Formula, Space group, Case, Theory, Result, expt.
Fe-Rh-Al compound FeRh₃Al₂, No. 123, +1.5% uniaxial strain along [100], optPBE-vdW, net moment 0.68 μB per atom, -
Sc-In-Cd-Al compound ScInCdAl, No. 47, -, PET-MAD-S 1.6 (machine-learned potential), bulk modulus 70 GPa, -
rubidium iodate, No. 161, -, RS-DDH, calculated band gap 5.01 eV, RbIO3 (R3m): band gap 4.0 eV (powder)
Ta-Pt-Cu-Zn compound TaPtCuZn, No. 216, -, PET-OMAD-S (machine-learned potential), lowest optical phonon at the zone centre (negative if imaginary) 104.8 cm⁻¹, -
Nb-Cr-Cu compound Nb₂CrCu, No. 225, -, r2SCAN-L, volume 15.0 Å³ per atom, -
Se4 Te4 V1 W3, No. 25, -, rVV10, lowest optical phonon at the zone centre (negative if imaginary) 19.77 cm⁻¹, -
Ca₂MnN₂ (calcium manganese nitride), No. 12, -, MACE-MPA-0 (machine-learned potential), volume 15.3 Å³ per atom, -
AlHf4N4, I4/m, at 8 GPa, r2SCAN+SOC, density of states within about 0.2 eV of the Fermi level 0.392 states/eV per atom, -